DFT results

ordered Mg0.8Zn0.2O (space group #87), (001) plane strained biaxially by -1% by GGA-PBEsol => lattice constant a 6.612 Å, lattice constant c 4.252 Å, density 4.334 g/cm³, mean distance to the nearest neighbour 2.080 Å, shortest distance from Zn to its first shell of neighbours 2.121 Å, longest distance from Zn to its first shell of neighbours 2.126 Å
PdNi6Al (space group #123), (001) plane strained biaxially by +1.6% by GGA-PBEsol => lattice constant a 3.619 Å, lattice constant c 6.922 Å, density 8.894 g/cm³, mean distance to the nearest neighbour 2.486 Å, shortest distance from Pd to its first shell of neighbours 2.539 Å, longest distance from Pd to its first shell of neighbours 2.559 Å
In3Al3PAs5 (space group #8) by GGA-PBEsol => lattice constant a 18.00 Å, lattice constant b 4.138 Å, lattice constant c 8.259 Å, density 4.610 g/cm³, mean distance to the nearest neighbour 2.490 Å, β of the conventional cell 103.3 °
PdNiGeSi (space group #31), (001) plane strained biaxially by +1.6% by GGA-PBEsol => lattice constant a 3.501 Å, lattice constant b 5.544 Å, lattice constant c 5.817 Å, density 7.820 g/cm³, mean distance to the nearest neighbour 2.371 Å, shortest distance from Ge to its first shell of neighbours 2.408 Å
IrCoGeSi (space group #4), +2% [001] uniaxial strain by r²SCAN => lattice constant a 4.573 Å, lattice constant b 4.673 Å, lattice constant c 4.852 Å, density 11.27 g/cm³, mean distance to the nearest neighbour 2.325 Å, shortest distance from Si to its first shell of neighbours 2.299 Å
InGaAl2S5O (space group P1), +1.5% biaxial strain in the (001) plane by GGA-PBEsol => lattice constant a 7.415 Å, lattice constant b 7.874 Å, lattice constant c 7.847 Å, density 3.597 g/cm³, mean distance to the nearest neighbour 2.161 Å, shortest distance from In to its first shell of neighbours 2.089 Å
ordered Cd0.25Zn0.75O (space group #8), at 12 GPa by GGA-PBE => lattice constant a 11.96 Å, lattice constant b 3.267 Å, lattice constant c 5.643 Å, density 6.264 g/cm³, mean distance to the nearest neighbour 1.973 Å
Sn2TiNbO6 (space group #123) by GGA-PBE => lattice constant a 4.011 Å, lattice constant c 8.023 Å, density 6.101 g/cm³, mean distance to the nearest neighbour 2.140 Å
ordered Sn0.5Si0.5 (space group #51), (010) plane strained biaxially by -1% by GGA-PBEsol => lattice constant a 4.206 Å, lattice constant b 4.205 Å, lattice constant c 11.93 Å, density 4.623 g/cm³, mean distance to the nearest neighbour 2.542 Å, shortest distance from Si to its first shell of neighbours 2.427 Å
Cd2ZnTe3 (space group I-4m2), at 3 GPa by GGA-PBEsol => lattice constant a 4.397 Å, lattice constant c 18.75 Å, density 6.165 g/cm³, mean distance to the nearest neighbour 2.674 Å, shortest distance from Te to its first shell of neighbours 2.604 Å, longest distance from Te to its first shell of neighbours 2.749 Å
ordered NbW0.5Mo0.5Se4 (space group #25), -1.5% [001] uniaxial strain by r2SCAN+D3(BJ) => lattice constant a 3.397 Å, lattice constant b 12.88 Å, lattice constant c 5.768 Å, density 7.220 g/cm³, mean distance to the nearest neighbour 2.539 Å, shortest distance from W to its first shell of neighbours 2.516 Å
Co6B2Pb5 (space group #189) by GGA-PBE => lattice constant a 6.639 Å, lattice constant c 5.370 Å
Ba3Ag2 (space group #148), -2% [11-20] uniaxial strain by GGA-PBEsol => lattice constant a 10.31 Å, lattice constant c 19.09 Å, density 5.407 g/cm³, mean distance to the nearest neighbour 3.235 Å, shortest distance from Ba to its first shell of neighbours 3.315 Å, longest distance from Ba to its first shell of neighbours 4.054 Å
Mn3CoSi4 (space group R3), -1% uniaxial strain along [0001] by GGA-PBE => lattice constant a 6.375 Å, lattice constant c 7.676 Å, density 6.197 g/cm³, mean distance to the nearest neighbour 2.279 Å, shortest distance from Co to its first shell of neighbours 2.250 Å, longest distance from Co to its first shell of neighbours 2.768 Å
Cs6OBr4 (space group #167) by GGA-PBE => lattice constant a 14.04 Å, lattice constant c 17.65 Å, density 3.748 g/cm³, mean distance to the nearest neighbour 3.206 Å
Hf7CN6 (space group #166), (0001) plane strained biaxially by -2% by r²SCAN => lattice constant a 3.139 Å, lattice constant c 55.82 Å, density 14.07 g/cm³, mean distance to the nearest neighbour 2.239 Å, shortest distance from Hf to its first shell of neighbours 2.234 Å, longest distance from Hf to its first shell of neighbours 2.286 Å
ordered Ge0.5Si0.5O2 (space group #65), at 6 GPa by r²SCAN => lattice constant a 6.000 Å, lattice constant b 6.060 Å, lattice constant c 2.764 Å, density 5.443 g/cm³, mean distance to the nearest neighbour 1.791 Å
ordered Sc0.5In0.5N (space group #166) by GGA-PBEsol => lattice constant a 3.248 Å, lattice constant c 15.55 Å, density 6.582 g/cm³, mean distance to the nearest neighbour 2.261 Å, shortest distance from Sc to its first shell of neighbours 2.241 Å, longest distance from Sc to its first shell of neighbours 2.241 Å
K2CuAs (space group #63), (001) plane strained biaxially by -1.5% by GGA-PBE => lattice constant a 9.999 Å, lattice constant b 7.508 Å, lattice constant c 6.042 Å, density 3.172 g/cm³, mean distance to the nearest neighbour 2.863 Å, shortest distance from Cu to its first shell of neighbours 2.352 Å
LiFeH4 (space group #65) by rev-vdW-DF2 => lattice constant a 5.659 Å, lattice constant b 6.267 Å, lattice constant c 2.523 Å, density 2.480 g/cm³, mean distance to the nearest neighbour 1.640 Å
Ti3MoSi3Ge (space group #6) by GGA-PBE => lattice constant a 5.017 Å, lattice constant b 3.630 Å, lattice constant c 7.044 Å, density 5.473 g/cm³, mean distance to the nearest neighbour 2.495 Å, β of the conventional cell 110.3 °
Ti3NiSi4 (space group #6), +1.5% [010] uniaxial strain by LDA => lattice constant a 4.911 Å, lattice constant b 3.875 Å, lattice constant c 5.827 Å, density 4.843 g/cm³, mean distance to the nearest neighbour 2.416 Å, shortest distance from Ni to its first shell of neighbours 2.266 Å
Ti2NbVO8 (space group #12), at 6 GPa by GGA-PBE => lattice constant a 9.278 Å, lattice constant b 5.922 Å, lattice constant c 4.643 Å, density 4.785 g/cm³, mean distance to the nearest neighbour 1.966 Å, shortest distance from V to its first shell of neighbours 1.970 Å
Ni20B6Sn3 (space group #225), +1.5% [111] uniaxial strain by r²SCAN => lattice constant a 10.61 Å, density 8.884 g/cm³, mean distance to the nearest neighbour 2.136 Å, shortest distance from Ni to its first shell of neighbours 2.066 Å, longest distance from Ni to its first shell of neighbours 2.138 Å, mean transverse strain -0.469 %; vs measured: unstrained Ni20B6Sn3 (Fm-3m): a = 10.598 Å (diffraction)